Calculated properties

Task: estimate the revTPSS result for Pb3Ge8C [Pm, no. 6].
Answer: formation enthalpy 0.4 eV atom⁻¹

Task: estimate the PBE+U result for Li3V3TiO8 [P2_1/c, no. 14].
Answer: formation enthalpy -2.7 eV atom⁻¹

Task: estimate the r2SCAN result for Ta4CN2 [I4/mmm, no. 139].
Answer: calculated density 15.09 g/cm3, ⟨dNN⟩ 2.158 Å, lattice parameter a 4.411 Å, unit-cell parameter c 8.639 Å and mean first-shell distance at the Ta site 2.190 Å

Q: What does LAK give for SrAg2Si2 [I4/mmm, no. 139]?
A: The average volume per atom is 21 A^3/atom.
Experimentally, SrAg2Si2 (I4/mmm) has a volume of 20.11 Å³/atom (diffraction).

Task: estimate the LAK result for GeHf5N8 [Pm, no. 6] (remark: doubtful).
Answer: hole eff. mass (directional harmonic avg.) 1.784 mₑ

Q: What does PBEsol give for NaSbTe2 [R-3m, no. 166]?
A: The average volume per atom is 31 A^3/atom.

Task: estimate the PBE result for KTaO3 [Pm-3m, no. 221] ((001) plane strained biaxially by -1%).
Answer: lowest zone-center optical phonon frequency (negative if imaginary) -117.1 cm^-1

Q: What does PW91 give for wurtzite GaAs [P63mc] (+1.5% uniaxial strain along [0001]) (remark: doubtful: the gap is so narrow that the bands may be crossed or inverted)?
A: The computed direct band gap is 0.039 eV.
In the lab, unstrained GaAs (zincblende, F-43m) shows a band gap of 1.4 eV.

Q: What does HSE06@PBE give for GaAlB2N4 [Cm, no. 8]?
A: The computed direct band gap is 5.451 eV.

Q: What does PBEsol give for Sr2TiRuO6 [P4/mmm, no. 123] ((001) plane strained biaxially by +0.8%) (remark: doubtful)?
A: The degree of spin polarisation around EF is 16.12 % and the largest local magnetic moment (spin contribution) is 0.316 Bohr magnetons.

Q: What does HSE06@PBE give for KLiHI [P4mm, no. 99] ((100) plane strained biaxially by +1.5%)?
A: The computed direct band gap is 4.669 eV.

Q: What does rVV10 give for TaWO4 [P-6m2, no. 187] ((0001) plane strained biaxially by +0.75%)?
A: The lattice parameter a is 2.951 Å, the unit-cell parameter c is 9.779 Å, the calculated density is 9.656 g/cm3, the ⟨dNN⟩ is 2.089 Å, the shortest center-to-vertex distance in the W coordination polyhedron is 2.093 Å and the longest W bond length in the first coordination shell is 2.093 Å.